Calculated properties

According to vdW-DF3-opt2, KZn₄B₃O₉ (P2/c) has an a-axis lattice constant of 6.880 Å, a unit-cell parameter b of 5.012 Å, a unit-cell edge length c of 12.466 Å and a β of 92.35 °.

When Na2Ga2GeS6 (Fdd2) is measured, the volume is 23.31 Å³/atom (293 K, diffraction). According to PBE0, Na2Ga2GeS6 (Fdd2) has a cell volume per atom of 24.1 A^3/atom.

In the lab, Ir2La (Fd-3m) shows a = 7.686 Å (C15 Cu2Mg type). According to r2SCAN0, Ir₂La (Fd3̄m) has an a-axis lattice constant of 7.656 Å.

Measurements on Pd3Hf (P63/mmc) find a = 5.606, c = 9.211 Å (TiNi3 type). According to HSEsol, Ni3Ti-type Pd₃Hf has an a-axis lattice constant of 5.569 Å and a unit-cell edge length c of 9.143 Å.

According to r2SCAN meta-GGA, CuF (F-43m) has an a-axis lattice constant of 4.787 Å.

As measured, GdB6 (Pm-3m) has a volume of 9.93 Å³/atom (diffraction). According to revPBE, gadolinium hexaboride (Pm3̄m) has a cell volume per atom of 10.1 A^3/atom.

According to LAK, Na7Co2O6 (C2/c) has an a-axis lattice constant of 14.480 Å, a unit-cell parameter b of 5.705 Å, a unit-cell edge length c of 10.563 Å and a β of 105.25 °.

When Cs4PbBr6 (R-3c) is measured, the highest zone-centre phonon is 126 cm⁻¹ (film, Raman spectroscopy). According to HSEsol, zero-dimensional perovskite tetracesium lead hexabromide (remark: without LO-TO splitting) has a highest-frequency Γ mode without LO–TO splitting of 125 cm⁻¹.

Measurements on InP (F-43m) find a band gap of 1.34 eV (cubic, 293 K). According to G0W0 from HSE06, zinc-blende indium monophosphide (F4̄3m) (on the r2SCAN+rVV10 structure) has a computed direct band gap of 1.59 eV.

At the vdW-DF-cx level, RhLa (Cmcm) shows a cell volume per atom of 22.7 A^3/atom.

Experiment gives CoSb2O6 (P42/mnm) a volume of 11.14 Å³/atom (diffraction). At the r2SCAN meta-GGA level, trirutile cobalt(II) antimonate shows a cell volume per atom of 11.3 A^3/atom.

Experimentally, SrCl2 (Fm-3m) has a zone-centre LO phonon of 223 cm⁻¹ (fluorite, single crystal, 300 K, infrared reflectivity). According to HSEsol, fluorite-type strontium dichloride has a maximum phonon frequency at Γ with the non-analytical term correction of 231 cm⁻¹ and a long-wavelength LO phonon frequency ωLO of 231 cm⁻¹.

At the HSE06 hybrid DFT level, BiNbO4 (Pnna) (remark: of the electrons alone, at long wavelengths) shows a refractive index n of 2.25 and an optical anisotropy Δn of 0.0563.

Measurements on SbSeI (Pnma) find a highest zone-centre phonon of 207 cm⁻¹ (film, Raman). According to SCAN, antimony selenide iodide (Pnma) (remark: without LO-TO splitting) has a highest-frequency Γ mode without LO–TO splitting of 214 cm⁻¹.

In the lab, SnMn3 (P63/mmc) shows a C13 of 18.1 GPa (hexagonal kagome, antiferromagnetic, single crystal, 300 K, resonant ultrasound spectroscopy). At the RPBE level, SnMn₃ (P6₃/mmc) shows a shear modulus of a randomly oriented polycrystal of 52.4 GPa, an isotropic modulus of elasticity E of 127 GPa, a polycrystalline Poisson's ratio ν of 0.217, a c11 of 162 GPa, a c12 of 51.9 GPa and a c13 of 32.5 GPa.

In experiments on OsO2 (P42/mnm), a = 4.51, c = 3.19 Å (tetragonal). According to GGA-PBE, OsO2 (P42/mnm) has an a-axis lattice constant of 4.508 Å and a unit-cell edge length c of 3.207 Å.